First-principles data

rhombohedral NiLa2MnO6 (R-3) by optPBE-vdW -> net magnetic moment 0.5 μB/atom; vs expt.: NiLa2MnO6 (B-site ordered monoclinic double perovskite, P21/c): saturation moment per atom 0.425 μB (ceramic, 10 K, SQUID-VSM magnetometry)
rhombohedral KCrSe₂ (R-3m) by WC -> volume 23 Å³/atom
monoclinic CdZn₄Se₃Te₂ (Cm), ε_biax = -0.8% in the (001) plane by r²SCAN (remark: doubtful) -> hole mass (harmonic mean over directions) 0.489 m_e
Hf2TiPd2Ni2Sb4 (Pm) by HSE06 -> density of states within about 0.4 eV of the Fermi level 0.224 states/eV per atom
FePt3Ni3 (R3m) by BEEF-vdW -> net magnetic moment 0.8 μB/atom
tetragonal Pd₄Ni₄Si₃Ge (I4mm) by PBEsol -> bulk modulus 203 GPa
tetragonal NdIrSb (I4₁md) by MS-B86bl -> calculated band gap 0.0 eV
4H-stannic sulfide by HSE06+D3(BJ) -> calculated band gap 2.2 eV; vs expt.: band gap 2.22 eV (4-layer polytype, optical absorption)